Simulation summary

When Al₂C₂Ti₃V (P3m1, No. 156) ((0001) plane strained biaxially by +2%) is calculated with MACE-MPA-0 (machine-learned potential), the volume is 14 Å³ per atom.
In experiments on unstrained Al2Cu (I4/mcm), the volume is 14.96 Å³/atom (diffraction). When fluorite-type Al2Cu (Fm-3m) (-1.5% biaxial strain in the (001) plane) is calculated with EAM (force field), the volume is 15 Å³ per atom.
We ran PET-OMAD-S (machine-learned potential) on Co₇Ge₆Sc₄ (Im3̄m, No. 229) (uniaxially strained by +1.6% along [111]) and found that its volume is 14 Å³ per atom.
We ran SevenNet-0 (machine-learned potential) on Ge₅Nb₂Ta₈ (C2/m, No. 12) and found that its volume is 18 Å³ per atom.
When unstrained SiC (24-layer polytype, R3m) is measured, the volume is 10.37 Å³/atom (diffraction). We ran rev-vdW-DF2 on SiC (P-6m2) (+2% uniaxial strain along [1-100]) and found that its volume is 14 Å³ per atom.
When GeMo₂Si₃ (Amm2, No. 38) (uniaxially strained by +1.6% along [100]) is calculated with DFT-r2SCAN, the volume is 14 Å³ per atom.
We ran PET-OMAD-S (machine-learned potential) on Al₄As₃P (I4̄2m, No. 121) and found that its volume is 22 Å³ per atom.
Measurements on unstrained YTaO4 (P2/c) find a volume of 12.22 Å³/atom (diffraction). When M'-YTaO4 (P2/c) (-1.5% biaxial strain in the (100) plane) is calculated with MACE-MPA-0 (machine-learned potential), the volume is 12 Å³ per atom.
We ran WC on GaN₂Sc (P4̄m2, No. 115) and found that its volume is 13 Å³ per atom.
When AgNbS₃ (R3c, No. 161) is calculated with DFT-PBEsol, the volume is 20 Å³ per atom.
We ran r2SCAN+rVV10 on GaS₃Sc (P3m1, No. 156) (at p = 1.5 GPa) and found that its volume is 21 Å³ per atom.
When Hf₃O₁₀Zr₂ (R3̄m, No. 166) (at p = 8 GPa) is calculated with DFT-PBEsol, the volume is 10 Å³ per atom.